First-principles data

Ga3PSb2 (Imm2), on the lattice of Ga3PAs2 / revPBE / theoretical VBM–CBM gap: 0.30 eV
FePtCo₆ (P4/mmm, No. 123) / LAK / density of states within about 0.2 eV of the Fermi energy: 0.714 states/eV per atom / electron spin polarization in an energy window around E_F: -67.34 % / maximum site-projected spin moment: 2.893 μ_B
CuGaW₂O₈ (C2/c, No. 15), (100) in-plane biaxial strain of +1% / r2SCAN / lattice constant a: 9.136 Å / length of lattice vector b: 11.48 Å / c-axis length: 4.985 Å / crystallographic density D_x: 7.988 g/cm3 / mean nearest-neighbor separation: 1.887 Å / minimum first-shell coordination distance d_min of W: 1.811 Å
B1-MoN (Fm-3m) / LDA / DOS at E_F: 0.831 states/eV per atom / ⟨v_F⟩: 6.225 10⁵ m/s
Mg₆S₃Te₂Se (P31m, No. 157) / PBE / effective mass of electrons: 0.24 m₀
SrFe3Ti4O12 (Im-3) / PBE+U / ΔE_f: -2.90 eV atom⁻¹
magnesium orthostannate (Fd3̄m, No. 227), constrained to the Mg₂GeO₄ lattice / HSE06@PBE / theoretical E_g (direct): 4.317 eV
Cd3ZnS3Se (Pm) / r2SCAN / effective mass of electrons: 0.15 m₀
Bi₂Al₄O₉ (Pbam, No. 55), (001) in-plane biaxial strain of -2.25% / LAK / theoretical E_g (direct): 3.195 eV
TaSe₄ (P4/mcc, No. 124) / r2SCAN / elastic constant C33: 145.2 GPa / elastic constant C44: 29.19 GPa / Poisson's ratio (Voigt–Reuss–Hill average): 0.217 / polycrystalline longitudinal sound velocity: 3.887 km/s / aggregate shear-wave velocity V_S: 2.338 km/s / θ_D^el: 271.0 K
elemental sulfur (P3₂21, No. 154) / PET-OMat-S (machine-learned potential) / wavenumber of the lowest-lying optical phonon at the Brillouin zone centre (negative if imaginary): 26.68 1/cm
WMoAgAl₅ (P4/mmm, No. 123), (100) in-plane biaxial strain of +2.4% / optB88-vdW / density of states within about 0.2 eV of the Fermi energy: 0.224 states/eV per atom / E(ε) − E(0): 10.83 meV per atom / avg. in-plane stress (+ = tension): 4.391 GPa
LaBi₂FeO₆ (R3, No. 146) / PBE / ΔE_f: -1.57 eV atom⁻¹
In₃ScO₆ (R3, No. 146) / HSE03 / theoretical VBM–CBM gap: 3.27 eV
chalcopyrite silver selenogallate / r2SCAN / theoretical E_g (direct): 0.807 eV; vs observed: band gap 1.7 eV (optical absorption edge)
Ta₃WC₄ (R3̄m, No. 166), -1% [0001] uniaxial strain / PET-MAD-S 1.6 (machine-learned potential) / E(ε) − E(0): 0.927 meV per atom / uniaxial normal stress (compression negative): -2.692 GPa
Ge2ZrHfO6 (Pmm2) / PBEsol / crystallographic density D_x: 6.228 g/cm3 / mean nearest-neighbor separation: 2.046 Å / lattice constant a: 3.996 Å / length of lattice vector b: 7.997 Å / c-axis length: 4.263 Å / mean first-shell distance ⟨R⟩ for the Hf site: 1.919 Å
rutile nickelous fluoride (P4₂/mnm, No. 136), (001) in-plane biaxial strain of -2.4% / PBEsol / lattice constant a: 4.526 Å / c-axis length: 3.113 Å / crystallographic density D_x: 5.036 g/cm3 / mean nearest-neighbor separation: 1.949 Å / minimum first-shell coordination distance d_min of Ni: 1.949 Å / longest Ni–X distance (X = first-shell neighbor): 1.997 Å; vs observed: unstrained NiF2 (rutile, P42/mnm): a = 4.65, c = 3.08 Å, density 4.815 g/cm³ (300 K, X-ray density)
α-trigermanium tetranitride, +3.6% [0001] uniaxial strain / PBE+D3(BJ) / orientationally averaged effective hole mass (harmonic average): 1.553 m₀
SrCu₂Ge₂ (I4/mmm, No. 139) / PBEsol / crystallographic density D_x: 6.637 g/cm3 / mean nearest-neighbor separation: 2.609 Å / lattice constant a: 4.210 Å / c-axis length: 10.16 Å / average Cu-site bond length (4 nearest neighbors): 2.450 Å; vs observed: a = 4.28, c = 10.31 Å
FeCo₇ (Cmm2, No. 35), -1% [010] uniaxial strain / EAM (force field) / cell volume per atom: 11.1 Å³/atom
TiMo₂PtS₈ (P3m1, No. 156), (0001) in-plane biaxial strain of +2% / PBE+D3(BJ) / density of states within about 0.4 eV of the Fermi energy: 0.324 states/eV per atom / E(ε) − E(0): 8.389 meV per atom / avg. in-plane stress (+ = tension): 3.795 GPa
LiBiNF (R3m, No. 160) / PBE+D3(BJ) / wavenumber of the lowest-lying optical phonon at the Brillouin zone centre (negative if imaginary): 59.12 1/cm
Ir₄GeSi₃ (R3, No. 146) / LDA (remark: doubtful) / density of states within about 0.2 eV of the Fermi energy: 0.097 states/eV per atom
Ti2MoPtSi4 (Pm), at 4 GPa / PBEsol / lattice constant a: 4.732 Å / length of lattice vector b: 3.618 Å / c-axis length: 6.746 Å / crystallographic density D_x: 7.253 g/cm3 / mean nearest-neighbor separation: 2.457 Å / minimum first-shell coordination distance d_min of Si: 2.419 Å
NbWS₄, two-dimensional (2D) nanosheet, in-plane strain: +3.6%, biaxial / RPBE / density of states within about 0.2 eV of the Fermi energy: 0.407 states/eV per atom
Sr2HfZrO6 (P4/mmm) / HSE06@PBE / theoretical E_g (direct): 5.693 eV
SnCdS₂ (P4/mmm, No. 123) / PBEsol / crystallographic density D_x: 5.680 g/cm3 / mean nearest-neighbor separation: 2.782 Å / lattice constant a: 3.939 Å / c-axis length: 5.563 Å / average Sn-site bond length (6 nearest neighbors): 2.784 Å
HfSSe, two-dimensional (2D) nanosheet / r2SCAN / electron affinity (EA): 5.01 eV
Ti₂GeO₆ (C222, No. 21) / PBEsol+U / cell volume per atom: 19.0 Å³/atom
YSc₂InN₄ (P4mm, No. 99), (001) in-plane biaxial strain of -0.75% / PBEsol (remark: without LO-TO splitting) / maximum zone-center phonon frequency (no LO-TO splitting): 601 1/cm
La2ScAlO6 (P4/mmm), at 5 GPa / r2SCAN / lattice constant a: 3.916 Å / c-axis length: 7.699 Å / crystallographic density D_x: 6.269 g/cm3 / mean nearest-neighbor separation: 2.059 Å / minimum first-shell coordination distance d_min of La: 2.701 Å / longest La–X distance (X = first-shell neighbor): 2.791 Å